Simulation summary

LiCr11O17 [R3m] by r²SCAN → magnetic moment per atom 1.1 μB per atom
pyrochlore Lu$_{2}$V$_{2}$O$_{7}$, at 8 gigapascals by HSE → magnetic moment per atom 0.2 μB per atom; vs expt.: Lu2V2O7 (pyrochlore, Fd-3m) at ambient pressure: saturation moment per atom = 0.169 μB (4.2 K)
Heusler MnCo$_{2}$Si [Fm$\bar{3}$m], biaxial ε$_{∥}$ = -2%, (111) plane by GGA-PBEsol → magnetic moment per atom 1.2 μB per atom; vs expt.: unstrained MnCo2Si (Heusler L2_1, Fm-3m): saturation moment per atom = 1.25 μB (low temperature magnetometry)
Co-Ag-Al compound CoAgAl$_{5}$ [R3m] by GGA-PBEsol (remark: doubtful: two programs disagree under PBEsol) → magnetic moment per atom 0.1 μB per atom
ordered MnGe$_{2}$Se$_{0.5}$Te$_{2.5}$ [C2/m] by r²SCAN (remark: not the ground state) → magnetic moment per atom 0.8 μB per atom
MnTe2 [P63mc] by r2SCAN+rVV10 → magnetic moment per atom 1.0 μB per atom
manganese ruthenium gallium nitride (Mn$_{2}$RuGaN) [P4/mmm] by TPSS → magnetic moment per atom 1.0 μB per atom
CrGaBr$_{2}$F [P4/mmm], magnetic moments reversed on every other (001) plane by GGA-PBEsol → magnetic moment per atom 0.0 μB per atom
Fe-Al-Sn compound Fe$_{14}$AlSn [Cmmm] by r²SCAN → magnetic moment per atom 2.3 μB per atom
Sr2MnWO6 [P21/c], (100) biaxial strain, ε = +2.4% by r²SCAN (remark: not the ground state) → magnetic moment per atom 0.5 μB per atom
Mn-Co-Ni compound Mn$_{4}$Co$_{3}$Ni [I4/mmm] by r²SCAN → magnetic moment per atom 2.1 μB per atom
MnCo2Ge [Fm-3m], -3% biaxial strain in the (001) plane by r²SCAN → magnetic moment per atom 1.3 μB per atom; vs expt.: unstrained MnCo2Ge (Fm-3m): saturation moment per atom = 1.232 μB
calcium iridium aluminum oxide (Ca$_{2}$IrAlO$_{6}$) [C2/m] by HSEsol → magnetic moment per atom 0.2 μB per atom
Np-In compound NpIn$_{3}$ [Pm$\bar{3}$m] by optPBE-vdW → magnetic moment per atom 0.0 μB per atom
ordered LaCoSi$_{0.5}$Ge$_{0.5}$P [P2$_{1}$/m], ferromagnetic configuration by HISS → magnetic moment per atom 0.3 μB per atom
Zr4Ir4FeCoNi2Al4 [I-42m], +4.5% biaxial strain in the (001) plane by BEEF-vdW → magnetic moment per atom 0.1 μB per atom
Pd-Ni compound Pd$_{3}$Ni$_{2}$ [C2/c], magnetic moments reversed on every other (001) plane by r²SCAN → magnetic moment per atom 0.0 μB per atom
nickel nitride (Ni$_{8}$N) [Fm$\bar{3}$m] by LDA → magnetic moment per atom 0.2 μB per atom
iron cobalt nickel boride (Fe$_{4}$Co$_{3}$NiB$_{4}$) [Amm2] by GGA-PBEsol → magnetic moment per atom 0.8 μB per atom
V-Zn compound VZn$_{3}$ [P6$_{3}$/mmc], fixed VAu$_{3}$ cell by r²SCAN → magnetic moment per atom 0.0 μB per atom
CeScSi [I4/mmm] by mBEEF (remark: doubtful: the cell isn't fully relaxed) → magnetic moment per atom 0.7 μB per atom
Mn-Ni compound MnNi$_{5}$ [P$\bar{6}$2m], biaxial ε$_{∥}$ = -2.25%, (0001) plane by LDA → magnetic moment per atom 0.8 μB per atom
Ta-Mn-Ni compound TaMnNi$_{2}$ [I4/mmm], fixed TaMnPt$_{2}$ cell by r²SCAN → magnetic moment per atom 0.8 μB per atom
hexagonal Fe$_{3}$Ge, ↑↓↑↓ spin order by GGA-PBEsol → magnetic moment per atom 0.0 μB per atom; vs expt.: Fe3Ge (P63/mmc): net moment = 1.5 μB/atom (by magnetisation measurements)
manganese silicide (Mn$_{3}$Si) [P6$_{3}$/mmc], magnetic ordering: UUD by GGA-PBEsol → magnetic moment per atom 0.3 μB per atom
nickel titanium oxide (NiTiO$_{3}$) [R3] by vdW-DF2 → magnetic moment per atom 0.4 μB per atom; vs expt.: NiTiO3 (R-3): saturation moment per atom = 0.446 μB (in a saturating field, 1.5 K, pulsed-field magnetisation)
WIr2Co [Amm2] by GGA-PBEsol → magnetic moment per atom 0.1 μB per atom
Cr-Co-Pt compound CrCoPt$_{2}$ [P4/mmm] by r²SCAN → magnetic moment per atom 1.3 μB per atom
Fe-Sn-Cd compound Fe$_{3}$SnCd$_{2}$ [P4/mmm] by GGA-PBEsol → magnetic moment per atom 1.1 μB per atom
Ti-Ag compound TiAg [Pm$\bar{3}$m] by r2SCAN+SOC (remark: doubtful) → magnetic moment per atom 0.6 μB per atom
potassium cadmium chromium bromide (KCdCrBr$_{6}$) [P312], (0001) biaxial strain, ε$_{∥}$ = +1%, ε$_{⊥}$ = 0 by SCAN → magnetic moment per atom 0.3 μB per atom
Sr2ReCdO6 [Fm-3m] by r²SCAN → magnetic moment per atom 0.1 μB per atom